1. A15 Zr3Au (Pm-3n): PBE+D3 average volume per atom 20.2 Å^3/atom [measured: volume = 20.64 Å³/atom (diffraction)]
2. K2B4O7 (P-1): MACE-MPA-0 (a learned potential that was trained on PBE), at its own relaxed structure and not DFT's average volume per atom 12.6 Å^3/atom [measured: volume = 11.92 Å³/atom (diffraction)]
3. Ba2HgS5 (Pnma): r2SCAN+D3 average volume per atom 27.4 Å^3/atom [measured: volume = 27.67 Å³/atom (293 K, diffraction)]
4. BaTe4O9 (C2/c): r2SCAN meta-GGA average volume per atom 17.1 Å^3/atom [measured: volume = 16.88 Å³/atom (293 K, diffraction)]
5. KOs2O6 (Fd-3m): r2SCANh average volume per atom 14.2 Å^3/atom [measured: volume = 14.25 Å³/atom (diffraction)]
6. Be2SiO4 (R-3): PET-MAD (a learned potential that was trained on r2SCAN), at its own relaxed structure and not DFT's average volume per atom 8.8 Å^3/atom [measured: volume = 8.82 Å³/atom (diffraction)]
7. CsCdInTe3 (C2/c): r2SCAN+D4 average volume per atom 40.7 Å^3/atom [measured: volume = 39.58 Å³/atom (293 K, diffraction)]
8. wurtzite CdS (P6_3mc): PBE+D3 average volume per atom 25.1 Å^3/atom [measured: volume = 25.12 Å³/atom (diffraction)]
9. YRh2 (Fd-3m): PET-OMATPES (a learned potential that was trained on r2SCAN), at its own relaxed structure and not DFT's average volume per atom 17.6 Å^3/atom [measured: volume = 17.56 Å³/atom (diffraction)]
10. CsCl-type TlI (Pm-3m): SCAN average volume per atom 37.7 Å^3/atom [measured: volume = 36.99 Å³/atom (diffraction)]
11. B2 TiCo (Pm-3m): optB86b-vdW average volume per atom 12.9 Å^3/atom
12. Yb (Fm-3m): optB86b-vdW average volume per atom 33.1 Å^3/atom [measured: Yb (P63/mmc): volume = 41.63 Å³/atom (diffraction)]
13. Ca12Al14O33 (I-4): HSE06 hybrid DFT average volume per atom 14.6 Å^3/atom
14. C15 LuRh2: HSE06 hybrid DFT average volume per atom 17.0 Å^3/atom [measured: volume = 17.04 Å³/atom (diffraction)]
15. Ce8Sb2S15 (I4_1cd): DFT (PBEsol) average volume per atom 22.9 Å^3/atom [measured: volume = 24.67 Å³/atom (293 K, diffraction)]
16. type-II clathrate Na3Si17: optB88-vdW average volume per atom 20.3 Å^3/atom